Simulation summary

palladium ruthenium silicide PdRuSi (No. 189) by PBEsol -> lattice parameter a 6.234 Å, unit-cell edge length c 3.667 Å, mass density 9.509 g/cc, mean NN distance 2.403 Å, shortest Ru–X distance (X in the first shell) 2.346 Å, maximum distance from Ru to its first-shell neighbors 2.441 Å
tungsten selenide WSe2, nanosheet by optB88-vdW -> electron affinity χ 3.75 eV
hafnium titanium oxide HfTi3O8 (No. 10), -1.5% equibiaxial strain in (100) by PBE+U -> hole effective mass (harmonic mean over directions) 2.475 m_0
Sr2HfFeO6 (Fm-3m) by r2SCAN -> ΔHf -2.94 eV per atom
CdMnTe2 (P-3m1) by LDA -> magnetic moment 1.07 μ_B/atom
TaW6 (Fmmm), +1% biaxial strain in the (010) plane by PBE -> mean density of states in a window of roughly ±0.2 eV centred on EF 0.393 states/eV per atom, E(ε) − E(0) 4.395 meV atom⁻¹, mean in-plane stress (negative in compression) 4.675 GPa
manganese cobalt nitride Mn2Co2N (No. 65) by PET-OMat-S (machine-learned potential) -> bulk elastic modulus 164 GPa
lutetium scandium oxide LuScO3 (No. 140), using the BiScO3 cell parameters by PBEsol -> calculated band-gap energy 2.13 eV
AlGaO3 (R3c) by PBEsol -> static relative permittivity 12.6
indium gallium aluminum arsenide InGaAlAs3 (No. 44), uniaxial ε_[010] = -1.5%, ε⊥ = 0 by HSE06@PBE -> calculated direct band gap 0.991 eV
Fe (I4/mmm), -2.4% biaxial strain in the (110) plane by r2SCAN -> magnetic moment 0.00 μ_B/atom; vs measured: Fe (bct, I4/mmm): saturation moment per atom 2.2 μB (40 K, 0.8 nm film on MgO(001), Au capped, polarised neutron reflection)
TiSiO4 (P21/c), on the lattice of GeSiO4 by vdW-DF-cx -> calculated direct band gap 1.540 eV
barium calcium titanium oxide BaCaTi2O6 (No. 38), (001) plane strained biaxially by -1.5%, remaining dimensions unchanged by LDA -> hole effective mass (harmonic mean over directions) 1.263 m_0
Fe2Co7Pt intermetallic (No. 156) by PET-OMat-S (machine-learned potential) -> ΔHf 0.05 eV per atom
LiRuSn4 (I4/mcm) by r2SCAN -> mean density of states in a window of roughly ±0.4 eV centred on EF 0.316 states/eV per atom
bismuth iron aluminum oxide Bi2FeAlO6 (No. 146), uniaxial ε_[1-100] = +2.4%, ε⊥ = 0 by PBE (remark: not the ground state) -> largest on-site spin moment 3.925 μ_B, E(ε) − E(0) 4.300 meV atom⁻¹, axial stress under uniaxial loading (tensile positive) 4.950 GPa
wurtzite MgTe, uniaxially strained by +3% along [1-100] by LDA -> atomic volume 33.4 Å³/atom; vs measured: unstrained MgTe (P63mc): volume 33.00 Å³/atom (diffraction)
magnesium zinc oxide MgZnO2 (No. 187), uniaxially strained by +0.8% along [0001] by revPBE+D3(BJ) -> atomic volume 11.4 Å³/atom
magnesium oxide MgO, +0.8% equibiaxial strain in (001) by PBEsol -> lowest optical phonon frequency at Γ (imaginary shown as negative) 367.8 cm-1, orientationally averaged electronic relative permittivity εr,∞ 3.179, orientationally averaged refractive index in the long-wavelength limit 1.783, Δn (ne − no) -0.008; vs measured: unstrained MgO (Fm-3m): electronic permittivity 3.01, refractive index 1.74 (at 589 nm)
CdTeMoO6, nanosheet, uniaxially strained in-plane by +1.5%, normal to a shortest lattice vector by PBE0@PBE -> electron affinity χ 3.92 eV
corundum V2O3 (No. 167), under +4.5% shear between [11-20] and [1-100] by PET-OMat-S (machine-learned potential) -> E(ε) − E(0) 4.102 meV atom⁻¹, shear stress component 2.848 GPa
Ag2CuSn (P21/m) by PBE -> mean density of states in a window of roughly ±0.2 eV centred on EF 0.246 states/eV per atom
indium selenide InSe (No. 194) by PBE -> mean density of states in a window of roughly ±0.2 eV centred on EF 0.372 states/eV per atom
scandium copper indium oxide ScCu2InO4 (No. 10), +0.5% equibiaxial strain in (001) by PBE -> calculated band-gap energy 1.26 eV